Calculated properties

Q: What does r2SCAN give for GaPO4 in I-4?
A: The average volume per atom is 15.0 Å³ per atom.
When GaPO4 (P3121) is measured, the volume is 12.60 Å³/atom (173 K, diffraction).

Task: estimate the rVV10 result for tetragonal Mo2Al in I4/mmm.
Answer: average volume per atom 15.9 Å³ per atom

Task: estimate the WC result for rhombohedral CsYIn2Br6 in R3.
Answer: average volume per atom 39.0 Å³ per atom

Q: What does r²SCAN+rVV10 give for cubic Ni4SnSiO8 in F-43m (at a pressure of 4 GPa)?
A: The average volume per atom is 9.9 Å³ per atom.